Simulation summary

compound; symmetry; system; functional; remark; result; experiment
rearranged form of α-cristobalite SiO2(101) with NH2, after replacing 1.2 NH2 per nm² by Cl; -; 1.63 nm² supercell; r2SCAN+rVV10; the surface is metastable, as it has a lower form; surface-modification-induced change in vacuum level relative to the electrostatic potential at the slab center 0.67 eV; -
V_O in amorphous In-Zn-O (In:Zn = 5:1 at. ratio); -; N = 174 atoms, sample 3, EF − E_CBM = 0, with respect to ½O2; HISS; "a learned potential made the glass; not checked against measurements; corrected for the glass's own relaxation"; "lowest defect formation energy over all sites, charge state +2 1.87 eV; lowest defect formation energy over all sites, charge state 0 2.50 eV"; -
amorphous oxide with a metal composition of In:Ga:Zn = 1:1:4; -; "O atom (bonded to 1 In, 1 Ga and 2 Zn; 3.44 Å from the defect) at an O vacancy (charge +2; the missing O was bonded to 2 Ga and 1 Zn; nearest metals Zn at 2.6 Å, Ga at 3.0 Å, Zn at 3.1 Å, Ga at 3.1 Å and In at 3.1 Å)"; r²SCAN; "not checked against measurements; a learned potential made the glass; includes a lasting rearrangement of the glass; without the cell's charged background, about 0.2 eV higher per unit of positive charge; with the core hole its sign may differ"; "initial-state ΔBE(O 1s) vs. the O mean in the defect-free film 0.36 eV; defect-induced initial-state shift in the O 1s binding energy of the same atom -0.18 eV"; -
β-silicon nitride; -; Al-on-Si substitution (Al_{Si}), charge 0, spin 1/2, about Cs symmetry, nucleus: Al with 4 N at 1.81 to 1.91 Å, part of the defect, 1.91 Å from the atom with the most spin; DD-PBE0 on HSE06 geometries; -; "aluminum-27 nuclear quadrupole coupling eQV_zz/h 7.95 MHz; net spin within the atom's Voronoi cell -0.002 electrons"; -
gas-phase reaction CoCp2 + Si(OH)(NH2)3 → Co(OSi(NH2)3)Cp + CpH; -; "second reactant: a molecular model of a silanol on nitride; surface modeled: silicon nitride"; ωB97X-D3(BJ); -; "H-C bond length in the second product (bond formed by the reaction) 1.11 Å; Mayer bond order of the new H-C bond in the second product 0.92"; -
zinc-blende AlAs; F-43m; Fe on Al's site, neutral, 5 unpaired electrons; HSE06 (partly with r2SCAN force constants) + T-matrix and Boltzmann transport; "the same calculation in r2SCAN missed its lab check; leaves out scattering by the defect's spin or reorientation"; "lattice thermal conductivity κL (300 K, 1e17 defects/cm³) 100 W/(m·K); κph (T = 300 K, n_def = 1 × 10¹⁸ cm⁻³) 98.7 W/(m·K); 300 K lattice thermal conductivity at a defect density of 1E19 cm-3 88.2 W/(m·K); phononic thermal conductivity at 300 K with 1 × 10²⁰ defects per cubic centimeter 52.0 W/(m·K); kL (300 K, defect conc. 1e21 cm⁻³) 19.9 W/(m·K)"; -
bare Si(100) in the p(2×2) buckled-dimer reconstruction; -; Si atom (bonded to 2 H and 2 I) of intact adsorbed SiH2I2, adsorbate coverage of 0.85 per nm²; r2SCAN on r2SCAN+rVV10 geometries; "at best metastable, as a reacted form is lower; less sure, as electrons probably drifted into a level that the hole pulls down"; "QTAIM charge of Si in the presence of the core hole, including the hole's charge 0.96 e; Bader electron gain ΔN of the adsorbate in response to core ionization (overestimates the transferred charge) 0.39"; -
entrance-channel complex of the gas-phase PtF6 + BH3 → PtHF5 + BH2F exchange reaction; -; spin triplet; ωB97X-D3(BJ); -; "r_B–F (bond formed during the reaction) 1.41 Å; Mayer bond order of the new B–F bond made by the reaction 0.81"; -
non-crystalline Al2O3 with 7.2 surface OH groups per square nanometer; -; "reaction Mo(C6H6)2 → Mo(C6H6)* + C6H6 at a full inhibitor layer of bis(dimethylamino)dimethylsilane (bound by SiMe2(NMe2)2 + H* → SiC4H12N* + C2H7N; 1.8 per nm²), less one molecule per cell,, 10 Pa gas pressure, 1.11 nm² cell"; transition-state theory on rev-vdW-DF2//r2SCAN+rVV10; "not checked against measurements; a structure isn't fully relaxed; from a constrained structure, not a true saddle; one patch of a glass that a learned potential made; the slab has a lower form; the true top may be higher; with estimated vibrations"; "log10(net TOF / s⁻¹) at 150 °C, without competing reactions -18.5; log10(net TOF / s⁻¹) at 250 °C, without competing reactions -14.3; log10(net TOF / s⁻¹) at 350 °C, without competing reactions -11.5"; -
an N vacancy in a stack of amorphous ZrO2 between TiN(001) electrodes; -; 4.2 Å inside the electrode from interface 1, at a site bonded to 6 Ti, 8.6×10¹³ per cm²; LAK; "one site in one model; not checked against measurements"; formation energy with EF at the electrode Fermi level, relative to N2 molecules 2.69 eV; -
Si2N2O glass; -; reaction Si-O + NH3 → Si-NH2 + H-O of one molecule with one Si-O bond, attack at the Si of one SiO1N3 unit, 1.64 Å bond taken as typical, leaving O shared by 2 Si with a bridging angle of 114°; transition-state theory on r2SCAN+rVV10; "not checked against measurements; a learned potential made the glass; other bonds change too; may be several orders of magnitude too high; includes the molecule's move from another atom, where it may react more easily; the attacked bond doesn't fully break; no tunnelling or back reaction"; intrinsic rate constant at 25 °C with the molecule in place at the bond (log10 of the value in s⁻¹) -26.4; -
clean amorphous InGaZnO4; -; Zn atom (bonded to 2 C, and to O and Zn of the surface) of intact adsorbed ZnEt2, adsorbate coverage of 0.86 per nm²; r2SCAN ΔSCF on r2SCAN+rVV10 geometries; "its lab check passed, but had no case like this; one small patch, and a learned potential made the glass; at best metastable, as a reacted form is lower"; "Zn 2p3/2 binding energy shift relative to the substrate peak 0.81 eV; initial-state contribution to the Zn 2p3/2 core-level shift relative to the substrate peak 1.09 eV; relaxation contribution to the Zn 2p3/2 chemical shift with respect to the substrate peak -0.28 eV"; -
amorphous gallium zinc oxide with an atomic Ga:Zn ratio of 1:2; -; Zn atom (bonded to 4 O at 1.93 to 2.18 Å), undefected host, quenched structure no. 2; r2SCAN with semicore states; "such values missed their lab check; a learned potential made the glass"; ⁶⁷Zn quadrupole coupling C_Q (eQV_zz/h) 25.4 MHz; -
clean Si(001)-2×1, with its top layer of Ge; -; "reaction Sb (second layer) + Ge (top layer) → Sb (top layer) + Ge (second layer) (direct exchange between the top two layers; the two bonded atoms swap places directly, with no adatom or vacancy to help), 2.36 nm² cell"; r2SCAN+rVV10; not checked against measurements; "reaction energy (ΔE_rxn) -0.66 eV; reaction energy to the product, at the best site found -0.83 eV"; -
aqueous cleavage of the Si-O bond of SiF2-O in the ring SiF2O(SiH2O)3 (a cluster model of SiO2) by HF; -; 3 additional explicit H₂O, etchant at 1 mol L⁻¹, associative reaction path; PBE0-D3(BJ)/SMD//B3LYP-D4; "this method missed its lab check; the change with temperature is unreliable"; log10 of the pseudo-first-order Eyring rate constant per bond in s⁻¹ at 80 °C and 1 mol/L etchant 3.3; -
bare Cu(111); -; "RuO4 adsorbed on a full inhibitor layer of methanesulfonic acid (bound by MeSO3H → CH3SO3* + ½ H2; 5.4 per nm²), less one molecule per cell,, 1.48 nm² cell"; transition-state theory on rev-vdW-DF2//r2SCAN+rVV10; "not checked against measurements; the inhibitors move aside, over an unknown barrier; the reference layer relaxed to a lower form; with estimated vibrations"; "Arrhenius activation energy of molecular desorption at 250 °C 1.22 eV; log10[k_des,mol (s⁻¹)] at 150 °C 2.5; log10[k_des,mol (s⁻¹)] at 250 °C 5.3; log10[k_des,mol (s⁻¹)] at 350 °C 7.2"; -
gas-phase abstraction Pt(MeCp)(CH3)3 + OH → Pt(cyclo[C(CH2)CHCHCHCH])(CH3)3 + H2O; -; -; ωB97X-D3(BJ); -; "bond length r(C–H) (reactant 1, reacting bond) 1.10 Å; first-reactant Mayer bond order for the C–H bond that undergoes reaction 0.95; Hirshfeld atomic charge on platinum in reactant 1 0.49 e; Hirshfeld charge of the reaction-site C atom in the first reactant -0.11 e"; -
polar orthorhombic (Pca21) ZrO2 with Ca on 3.12% of the cation sites and compensating vacancies on 1.56% of the O sites; -; (001) film at -2% biaxial strain, one quasi-random Zr31CaO63 cell, single domain, axis 1 the long one and 3 along the polarization as counted from fluorite; r²SCAN; "not checked against measurements; functionals disagree widely"; 33 component of the piezoelectric stress tensor e -0.62 C/m²; -
dissociation of adsorbed CO2 into adsorbed CO and O on O-precovered Ru(10-15) (8.9 O atoms per nm²); -; supercell area of 1.35 nm²; optB88-vdW//rev-vdW-DF2; "the same calculation in rev-vdW-DF2 missed its lab check on clean surfaces' barriers; the barrier may be too high, as the path starts above the reactants' lowest state; the layer rearranges into a higher form than its reference, and a lower one may exist; the search may have missed a lower arrangement of the layer; it binds differently on the clean surface"; transition-state destabilization relative to the clean surface, both energies referenced to the gas (positive = less stable) 1.21 eV; -
aqueous [Sn(OH)(H2O)5]³⁺ ion; -; octahedral coordination, spin singlet; B3LYP-D4/C-PCM with no outer waters; -; "Sn–OH distance 1.958 Å; length of the shortest Sn–OH₂ bond 2.124 Å; longest Sn–O(aqua) distance 2.139 Å"; -
RhSi; Pnma; axes b < a < c; r²SCAN; -; "a 5.545 Å; lattice parameter b 3.090 Å; unit cell dimension c 6.379 Å"; a = 5.553 Å (powder, on the paper's own axes)
rutile TiO2 with 1 Be for Ti and 1 O vacancy in 8 formula units; -; lowest arrangement found, stress-free, space group P1, the ideal rutile cell's axes a ≤ b, single domain at 0 K and fixed strain; r2SCAN+rVV10 with PBEsol's Born charges and ε∞; "this method missed its lab check; the cell is polar, so this may be a frozen ferroelectric's response; undoped rutile TiO2 comes out much too soft"; "relative permittivity εr in the c direction from the D–E chord between ±1 MV/cm 52.7; ΔPc at 1 MV/cm (E ∥ c, stiffer sense) 4.53 μC cm⁻²; capacitive energy density on charging to 1 MV/cm along +c or −c, whichever is dielectrically stiffer 2.24 J/cm³; induced dipole moment per unit volume at 1 MV/cm along +c or −c, whichever is dielectrically softer 4.62 μC cm⁻²; energy stored per unit volume at 1 MV/cm with the field along c in the more easily polarised sense 2.29 J/cm³"; -
quartz-type germanium dioxide; -; Ru interstitial (Ru_{i}); r2SCAN with HSE06 band edges; "a lower state may be missing; an unsure finite-size correction"; "zero-phonon line for electron capture in charge state +3 3.19 eV; Franck–Condon shift for electron capture at charge +3 1.06 eV; PL band width W(300 K) for electron capture by the +3 state 0.62 eV"; -
amorphous oxide with a metal composition of In:Ga:Zn = 1:3:2; -; "Zn atom (bonded to 5 O; to 4 O without the defect; 3.62 Å from the defect) at an O vacancy holding one H (charge -1; as H on metal; the missing O was bonded to 3 Ga and 1 Zn; nearest metals Ga at 2.0 Å, Ga at 2.2 Å, Ga at 2.4 Å, Zn at 2.4 Å and Ga at 3.0 Å)"; r²SCAN; "not checked against measurements; a learned potential made the glass; it may ionize in a larger cell; metals trap two of the electrons, and in HSE06 such forms are almost never as stable as charge +1; includes a lasting rearrangement of the glass; without the cell's charged background, about 0.2 eV higher per unit of positive charge; with the core hole its sign may differ"; "initial-state ΔBE(Zn 1s) vs. the Zn mean in the defect-free film 0.31 eV; defect-induced initial-state shift in the Zn 1s binding energy of the same atom -0.07 eV"; -
In-for-Al substitution at the (11-20) 180° domain wall of wurtzite-structure AlN; -; armchair IDB, q = 0, 1 defect per 107 Å² of wall, rigid planar wall motion; PBEsol on r2SCAN+rVV10 geometries; not checked against measurements; "barrier to the wall stepping through the defect in the more favorable direction 1.837 eV; barrier to the wall stepping through the defect in the less favorable direction 1.837 eV; overall energy barrier for the domain wall to pass the defect, easier direction 2.067 eV; highest overall energy barrier for domain-wall motion past the defect in the harder direction 2.067 eV; Eb of the pristine domain wall (same wall area) 1.873 eV"; -
bare TiN(100); -; trichloro(propyl)silane adsorbed, 1.16 nm² cell; r2SCAN+rVV10; not checked against measurements; molecular ΔE_ads (negative for binding) -1.91 eV; -
monoclinic zirconia; P21/c; Ce-on-Zr substitution (Ce_{Zr}); r2SCAN with HSE06 band edges; "such peaks were too low in GaN; not checked against measurements"; peak emission energy Eem for hole capture at charge -1 (if radiative) 2.95 eV; -
clean a-HfO2; -; reaction Hf(tfac)2* + Htfac(g) → Hf(tfac)3* + H* (on O) (tfac = trifluoroacetylacetonate) at a top Hf atom (originally bonded to 5 O), 1.19 nm² supercell; ωB97M-V//r2SCAN+rVV10; "not checked against measurements; a state may be metastable; crowded by its periodic images; one patch of a glass that a learned potential made"; reaction energy of ligand uptake -0.91 eV; -
zinc-blende Ge0.5Si0.5; -; Fe-on-Ge substitution (Fe_{Ge}), ordered cell, neutral defect density 1e20 cm⁻³; r2SCAN + T-matrix and Boltzmann transport; "this method missed its lab check; the real, disordered material conducts heat much less well"; "avg. phonon-defect relaxation rate 1/τ_def (f = 0.5 THz) 0.011 ns⁻¹; avg. phonon-defect relaxation rate 1/τ_def (f = 1 THz) 0.18 ns⁻¹; avg. phonon-defect relaxation rate 1/τ_def (f = 1.5 THz) 0.90 ns⁻¹; avg. phonon-defect relaxation rate 1/τ_def (f = 2 THz) 3.1 ns⁻¹; avg. phonon-defect relaxation rate 1/τ_def (f = 3 THz) 19 ns⁻¹; avg. phonon-defect relaxation rate 1/τ_def (f = 4 THz) 26 ns⁻¹"; -
single Cl atom inserted into amorphous Ti35Si22N43; -; in one cell, at the most stable site, with nearby atoms Si 2.29, Ti 2.65, Ti 2.82, Ti 2.87, Ti 3.01, Ti 3.35 Å away, without zero-point energy; PBEsol on rescaled r2SCAN geometries; "not checked against measurements; a most stable site has a host atom moved to another place, and a lower one may have been missed; a learned potential made the glass"; dissolution energy per atom from gaseous Cl2 at the most stable site -0.71 eV; -
aqueous cleavage of the Si-O bond of Si(OSiH3)2(CH3)-OSiH3 (a cluster model of a low-k organosilicate) by NH2OH (by its O); -; 3 additional explicit H₂O, etchant at 1 mol L⁻¹, associative reaction path; ωB97M-V/C-PCM//B3LYP-D4; "this method missed its lab check; the change with temperature is unreliable"; log10 of the pseudo-first-order Eyring rate constant per bond in s⁻¹ at 80 °C and 1 mol/L etchant -3.8; -
an N vacancy near the interface of Si3N4 on the polar faces of Al0.25Ga0.75N; -; 1.2 Å into the amorphous Si3N4 from interface 1, the metal face, (0001), of Al0.25Ga0.75N against Si3N4, at a site bonded to 1 Ga + 2 Si; HSE06; "one site in one model; a metastable level; the glass itself may hold the carrier; this method missed its lab check"; "+2/+1 trap level above the Al0.25Ga0.75N valence band edge 0.72 eV; (+2/+1) charge transition level below the CBM of Al0.25Ga0.75N 3.00 eV; Fermi level above the amorphous Si3N4 VBM at which charge states +2 and +1 have equal formation energy 0.03 eV; CTL (+2/+1) depth below the a-Si3N4 CBM 4.41 eV"; -